{"compound": "GaSe", "space_group": "#194", "system": "starting from the NiAs-type structure", "expt.": "GaSe (P-6m2): band gap = 2.0 eV (300 K)", "method": "DFT-HSE06", "theoretical energy gap [eV]": 0.0}
{"compound": "InGaAlSb3", "space_group": "#156", "method": "DFT-PBE", "E_f [eV/atom]": -0.1}
{"compound": "TiVO4", "space_group": "I-4m2", "method": "MACE-MPA-0 (machine-learned potential)", "remark": "without LO-TO splitting", "highest optical phonon frequency at Γ [cm^-1]": 463}
{"compound": "TiNb3Al2C2", "space_group": "#164", "system": "biaxially strained by -2% in the (0001) plane", "method": "PET-OMAD-S (machine-learned potential)", "strain energy per atom [meV per atom]": 11.45, "average in-plane stress (σxx + σyy)/2 (tensile > 0) [GPa]": -6.764}